Simulation summary

Q: What does GGA-PBEsol give for rocksalt thallium chloride?
A: The ρ is 6.287 g/cc, the mean nearest-neighbour distance is 3.164 Å, the cell length a is 6.328 Å and the mean Tl-site bond distance (CN = 6) is 3.164 Å.
Experiment gives it a density of 6.37 g/cm³ (NaCl structure). Experiment gives TlCl (Fm-3m) a = 6.3 Å (film).

Q: What does LDA give for NbTaLi$_2$O$_6$ (R3) (uniaxial strain ∥ [0001]: +1.2%)?
A: The calculated minimum direct band gap is 3.397 eV.

Task: estimate the r²SCAN result for MnRbSb (P4/nmm) (fixed CsMnSb cell).
Answer: Hill shear modulus 11.58 GPa, E$_{Hill}$ 25.47 GPa, max. atomic spin moment m$_s$ 4.262 Bohr magnetons, VRH Poisson's ratio 0.100 and longitudinal wave velocity of the polycrystalline aggregate 2.489 km/s
Experiment gives unstrained MnRbSb (P4/nmm) an ordered moment of 4.22 μB (powder, for Mn, 9.9 K, neutron diffraction).

Task: estimate the PET-OMat-S (machine-learned potential) result for NbTaO$_5$ (Pm) (+1% biaxial strain parallel to (001)).
Answer: strain energy 3.843 meV atom⁻¹ and average in-plane stress (tensile positive) 4.263 GPa

Task: estimate the AM05 result for VHfZrNbO8 (I-4) (at 1.5 GPa).
Answer: total magnetic moment per atom 0.17 μ_B/atom

Task: estimate the PET-OMat-S (machine-learned potential) result for InGaSb2 (P3m1).
Answer: bulk modulus 39 GPa

Q: What does WC give for AlGa$_5$N$_6$ (P31m)?
A: The calculated minimum direct band gap is 2.288 eV.

Task: estimate the LDA result for NbTaP$_2$ (Imm2) (-1% biaxial strain parallel to (010)).
Answer: calculated E$_g$ 0.00 eV

Task: estimate the r²SCAN result for hexagonal tungsten disilicide (P6$_2$22) (-2% biaxial strain parallel to (11$\bar{2}$0)).
Answer: out-of-plane strain ε$_⊥$ for the (11$\bar{2}$0) orientation 1.056 %

Task: estimate the GGA-PBE result for BaFeCoAs2 (I-4m2) (+1.2% biaxial strain in the (100) plane).
Answer: V/N 20.2 A^3/atom

Task: estimate the EAM (force field) result for CuAg$_2$Co$_3$ (P3m1).
Answer: V/N 13.5 A^3/atom

Q: What does r²SCAN give for Zr2TiPtSi4 (Pm)?
A: The E$_{form}$ is -0.67 eV per atom.